Simulation summary

Compound, Symmetry, System, Functional, Remark, Result, lab value
CaScTiPt2, I-4m2, "(100) surface, 8.7 Å film", DFT-LDA, doubtful: it includes the strain energy of another functional's geometry, surface energy per unit area 1.47 J/m², -
monoclinic La2Sn5, P2/m, "potassium atom occupying a lanthanum lattice site (KLa) (12-fold site), 1 out of 8", r2SCAN meta-GGA, -, DOS near E_F (about ±0.4 eV) 0.451 states/eV per atom, -
tetragonal CaPtIn5, P4/mmm, "germanium atom occupying an indium lattice site (GeIn) (11-fold site), 1 out of 20", DFT (PBEsol), -, DOS near E_F (about ±0.4 eV) 0.366 states/eV per atom, -
orthorhombic ScAgSe2(001) slab, P2_12_12_1, d_slab = 19.6 Å, DFT (PBEsol), -, ionization potential (IP) 5.66 eV, -
triclinic PdNF, P-1, -, optPBE-vdW, -, DOS near E_F (about ±0.4 eV) 0.299 states/eV per atom, -
2H-niobium(IV) selenide, -, "sulfur atom occupying a selenium lattice site (SSe), 1 out of 16", HSE06+D3(BJ), doubtful: it includes the strain energy of another functional's geometry, energy of substitution -0.68 eV, -
orthorhombic UWC2(100) slab, Pnma, d_slab = 11.2 Å, MS-B86bl, -, DOS near E_F (about ±0.2 eV) 1.161 states/eV per atom, -
tetragonal dicobalt boride (Co2B), I4/mmm, -, r2SCAN meta-GGA, -, average volume per atom 9.3 Å3/atom, Co2B (I4/mcm): volume 8.85 Å³/atom (diffraction)
orthorhombic Cd4ZnSe2Te3, Imm2, "neutral vacancy on the cadmium sublattice (VCd) (site 4 of 4), 30-atom cell, μ_i = μ_i(pure element)", DFT (PBEsol), -, E_f 2.75 eV, -
rhombohedral PtSSe, R-3m, "rhodium atom occupying a platinum lattice site (RhPt), 1 out of 8", rVV10, -, energy of substitution -0.15 eV, -
η2-AlCu, C2/m, -, PBEsol+D3(BJ), -, DOS near E_F (about ±0.4 eV) 0.213 states/eV per atom, -
L12 NbRu3, Pm-3m, "Ag substituting for Nb, 1 in 8", SevenNet-0 (machine-learned potential), -, energy of substitution 2.52 eV, -